- BNaO2 in R-3c, No. 167: PBE+D3 energy of formation -2.3 eV/atom; vs observed: formation enthalpy = -976 kJ/mol (trigonal, 298 K)
- beta-FeSi2: BLYP lattice constant a 10.082 Å, lattice constant b 7.849 Å, lattice constant c 7.931 Å; vs observed: a = 9.877, b = 7.8, c = 7.832 Å (300 K, neutron powder diffraction, on the paper's own axes)
- GeO4Zr in I4_1/a, No. 88: LDA energy of formation -2.9 eV/atom
- chalcopyrite AgGaS2 in I-42d: r2SCAN0 energy of formation -0.7 eV/atom; vs observed: formation enthalpy = -302.8 kJ/mol (298 K, EMF)
- α-Cl3CsPb: PBE0 computed band gap 3.5 eV
- portlandite (CaH2O2): r2SCAN (remark: the highest of several in any direction) LO phonon at Γ 3816 cm⁻¹
- perovskite KZnF3 in Pm-3m: optB88-vdW computed band gap 3.9 eV
- terbium indium oxide TbInO3 in P6_3cm, No. 185, at the r2SCAN geometry: G0W0 from r2SCAN (remark: 4f levels left out) computed least direct gap 4.22 eV
- LaV2Al20 in Fd-3m: rev-vdW-DF2 volume 17 Å³/atom; vs observed: volume = 16.99 Å³/atom (diffraction)
- zinc-blende AlN: PET-OMat, harmonic, on a structure that the potential relaxed and DFT didn't TO phonon at Γ 635 cm⁻¹; vs observed: zone-centre TO phonon = 655 cm⁻¹ (zincblende)
- Co2MnSn in Fm-3m: PBE+D3 spin moment of Co 1.00 μB, spin moment of Mn 3.10 μB; vs observed: ordered moment = 0.75 μB (L2_1, for Co), ordered moment = 3.6 μB (L2_1, for Mn)
- vacancy-ordered double perovskite Br6Rb2Sn: B3LYP computed band gap 2.7 eV